Simulation summary

Crystal	Space group	System	lab value	Method	Volume [Å³/atom]
Nb3MoRu4	Pmmm, No. 47	at p = 10 GPa	-	r²SCAN	15.0
SnSiO4	I-4, No. 82	-	-	GGA-PBE	18.3
Al2Ru	Fm-3m, No. 225	-	-	GGA-PBEsol	16.4
Cs5Sr2As3	I4/mmm, No. 139	ε_biax = -0.75% in the (100) plane	-	GGA-PBEsol	39.9
scheelite-type KTcO4	I41/a, No. 88	at p = 6 GPa	KTcO4 (I41/a) at ambient pressure: volume 16.99 Å³/atom (diffraction)	GGA-PBE	15.1
K2HgO2	I4/mmm	+1% uniaxial strain along [110]	unstrained K2HgO2 (I4/mmm): volume 21.42 Å³/atom (diffraction)	PBE+SOC	21.3
Sr3Hg	Fm-3m, No. 225	-	-	PBE+D3	39.0
Mo6Co7 mu phase	-	ε_biax = +0.8% in the (0001) plane	unstrained Mo6Co7 (R-3m): volume 12.90 Å³/atom (diffraction)	GGA-PBEsol	12.4
TaS2	Pnnm	-	TaS2 (Fmm2): volume 35.06 Å³/atom (diffraction)	revPBE	20.3
W2Mo5N7	P-6m2, No. 187	ε_biax = +1% in the (0001) plane	-	PET-MAD-S 1.6 (machine-learned potential)	10.2
Ga5P2As2Sb	Cm, No. 8	ε_biax = -1% in the (001) plane	-	GFN1-xTB (tight binding)	23.9
Ge3Si3N8	C2, No. 5	ε_biax = +1.2% in the (010) plane	-	GGA-PBE	10.8